Calculated properties

Experiment gives unstrained MgTiO3 (R-3) a band gap of 3.7 eV (298 K). lithium niobate-type MgTiO3 (under biaxial strain of +2% in the (10-10) plane) was studied in hybrid DFT (HSE06), where its theoretical band gap equals 5.1 eV.
Within hybrid DFT (HSE06), Ba5P4 (Cmce, #64) is found to have a theoretical band gap of 1.6 eV.
Within hybrid DFT (HSE06), CaSc2Rh3 (P4/mmm) is found to have a theoretical band gap of 0.0 eV.
BaMgAl3 (I-4m2, #119) (+2% axial strain along [100] at fixed cross-section) was studied in optB88-vdW, where its theoretical band gap equals 0.0 eV.
Within hybrid DFT (HSE06), RbNaCdSe2 (I-4m2, #119) is found to have a theoretical band gap of 2.0 eV.
Within rev-vdW-DF2, GeGaAsS (P3m1, #156) is found to have a theoretical band gap of 0.6 eV.
ordered Sc0.2Ga0.8N (I-4m2, #119) (with the lattice vectors of ScAl4N5) was studied in MS-PBEl, where its theoretical band gap equals 2.1 eV.
Hf3S2Se2Te2 (P3m1, #156) was studied in vdW-DF3-opt1, where its theoretical band gap equals 0.0 eV.
Within evGW0@PBEsol, K2LiYI6 (R3, #146) is found to have a theoretical band gap of 5.7 eV.
AgAlSiS4 (I-4, #82) (under biaxial strain of -0.5% in the (001) plane) was studied in hybrid DFT (HSE06), where its theoretical band gap equals 4.0 eV.
Within TPSS, WO2F2 (Cmcm, #63) is found to have a theoretical band gap of 3.0 eV.
Sn2TiSe4Te2 (C2/m, #12) (pressure: 6 GPa) was studied in HSE06+D3(BJ), where its theoretical band gap equals 0.0 eV.
Within revM06, BaSr2In4O9 (R32, #155) is found to have a theoretical band gap of 4.8 eV.
In experiments on unstrained IrO2 (rutile, P42/mnm), the band gap is 0 eV (metallic, no gap). IrO2 (P42/mnm, #136) (+2% axial strain along [110] at fixed cross-section) was studied in DFT (PBEsol), where its theoretical band gap equals 0.0 eV.
Within HISS, BaSiF6 (R-3m, #166) (+3% axial strain along [0001] at fixed cross-section) is found to have a theoretical band gap of 11.2 eV.
In experiments on unstrained MoN (P63mc), the band gap is 0 eV (a metal, no gap). Within PBEsol+DMFT, MoN (I4/mmm, #139) (with the lattice vectors of CrN) is found to have a theoretical band gap of 0.0 eV.